{"compound": "Al3BSb4", "space_group": "P-43m", "system": "-3% uniaxial strain along [001]", "method": "GGA-PBE", "ρ [g/cm³]": 4.505, "average nearest-neighbor distance [Å]": 2.481, "smallest first-neighbour distance of antimony [Å]": 2.368, "longest Sb–X distance (X = first-shell neighbor) [Å]": 2.678, "average lateral strain [%]": 1.004}
{"compound": "tetragonal hafnium disulfide", "space_group": "I41/amd", "lab value": "HfS2 (hexagonal, P-3m1): density = 6.03 g/cm³ (theoretical density)", "method": "GGA-PBE", "ρ [g/cm³]": 5.630, "average nearest-neighbor distance [Å]": 2.525, "a [Å]": 5.035, "c [Å]": 11.29, "shortest interatomic distance involving Hf [Å]": 2.525}
{"compound": "rock salt cadmium sulphide", "lab value": "a = 5.464 Å (powder); CdS (P63mc): density = 4.82 g/cm³ (300 K)", "method": "GGA-PBE", "ρ [g/cm³]": 5.811, "average nearest-neighbor distance [Å]": 2.743, "a [Å]": 5.487, "shortest interatomic distance involving Cd [Å]": 2.743}
{"compound": "Ca2FeNbO6", "space_group": "P4/mmm", "method": "GGA-PBEsol", "ρ [g/cm³]": 4.660, "average nearest-neighbor distance [Å]": 2.042, "a [Å]": 3.881, "c [Å]": 7.685, "average Ca-site bond length (12 nearest neighbors) [Å]": 2.747}
{"compound": "InTaO4", "space_group": "I41/amd", "method": "GGA-PBEsol", "ρ [g/cm³]": 8.174, "average nearest-neighbor distance [Å]": 2.004, "a [Å]": 6.462, "c [Å]": 7.001, "average In-site bond length (4 nearest neighbors) [Å]": 2.002}
{"compound": "orthorhombic CdTe5", "space_group": "Pmna", "method": "PBE+D3(BJ)", "ρ [g/cm³]": 6.661, "average nearest-neighbor distance [Å]": 2.995, "a [Å]": 7.969, "b-axis lattice constant [Å]": 6.023, "c [Å]": 7.795, "mean radius of the first coordination shell around the tellurium site [Å]": 2.994}
{"compound": "tetragonal Sc2Al3GaN6", "space_group": "P4mm", "method": "GGA-PBE", "ρ [g/cm³]": 4.559, "average nearest-neighbor distance [Å]": 2.059, "a [Å]": 3.045, "c [Å]": 12.76, "average Al-site bond length (6 nearest neighbors) [Å]": 2.121}
{"compound": "Ta2SSe3", "space_group": "P3m1", "method": "PBE+D3(BJ)", "ρ [g/cm³]": 8.602, "average nearest-neighbor distance [Å]": 2.552, "a [Å]": 3.393, "c [Å]": 12.21, "average Ta-site bond length (6 nearest neighbors) [Å]": 2.563}
{"compound": "Sb2O3", "space_group": "Fd-3m", "system": "+1% biaxial strain in the (001) plane", "lab value": "unstrained Sb2O3 (senarmontite, cubic, Fd-3m): density = 5.5837 g/cm³ (299 K, X-ray density)", "method": "r2SCAN+D3(BJ)", "ρ [g/cm³]": 5.648, "average nearest-neighbor distance [Å]": 1.987, "smallest first-neighbour distance of antimony [Å]": 1.986, "longest Sb–X distance (X = first-shell neighbor) [Å]": 1.989, "relative change in the (001) interplanar spacing [%]": -0.587}
{"compound": "spinel cadmium ferrite", "lab value": "density = 5.76 g/cm³ (spinel, X-ray density), a = 8.69 Å (cF56)", "method": "GGA-PBE", "remark": "not the ground state", "ρ [g/cm³]": 5.587, "average nearest-neighbor distance [Å]": 2.078, "a [Å]": 8.815, "average Cd-site bond length (4 nearest neighbors) [Å]": 2.173}
{"compound": "monoclinic SnTi3CGe3", "space_group": "Cm", "method": "r²SCAN", "ρ [g/cm³]": 6.133, "average nearest-neighbor distance [Å]": 2.272, "a [Å]": 5.546, "b-axis lattice constant [Å]": 10.61, "c [Å]": 5.230, "lattice parameter β (conventional cell) [deg]": 119.9}
{"compound": "CsCl-type SiRu", "space_group": "Pm-3m", "system": "+0.8% biaxial strain in the (001) plane", "lab value": "unstrained SiRu (β, B2, Pm-3m): density = 8.5 g/cm³", "method": "GGA-PBEsol", "ρ [g/cm³]": 8.611, "average nearest-neighbor distance [Å]": 2.529, "smallest first-neighbour distance of ruthenium [Å]": 2.529, "longest Ru–X distance (X = first-shell neighbor) [Å]": 2.529, "relative change in the (001) interplanar spacing [%]": -0.435}
{"compound": "Ga6SbPSe4", "space_group": "C2/m", "method": "GGA-PBE", "ρ [g/cm³]": 5.829, "average nearest-neighbor distance [Å]": 2.650, "a [Å]": 13.10, "b-axis lattice constant [Å]": 3.855, "c [Å]": 10.95, "lattice parameter β (conventional cell) [deg]": 114.0}
{"compound": "orthorhombic ZnNiB", "space_group": "Pmn21", "method": "GGA-PBE", "ρ [g/cm³]": 6.860, "average nearest-neighbor distance [Å]": 2.085, "a [Å]": 3.426, "b-axis lattice constant [Å]": 4.858, "c [Å]": 3.924, "average Zn-site bond length (3 nearest neighbors) [Å]": 2.252}
{"compound": "tetragonal In2NiF4", "space_group": "I4/mmm", "method": "r²SCAN", "remark": "not the ground state", "ρ [g/cm³]": 5.221, "average nearest-neighbor distance [Å]": 2.228, "a [Å]": 4.002, "c [Å]": 14.47, "average Ni-site bond length (6 nearest neighbors) [Å]": 1.992}
{"compound": "cubic LiPF4", "space_group": "P-43m", "method": "GGA-PBEsol", "ρ [g/cm³]": 2.339, "average nearest-neighbor distance [Å]": 1.849, "a [Å]": 4.324, "average P-site bond length (4 nearest neighbors) [Å]": 1.837}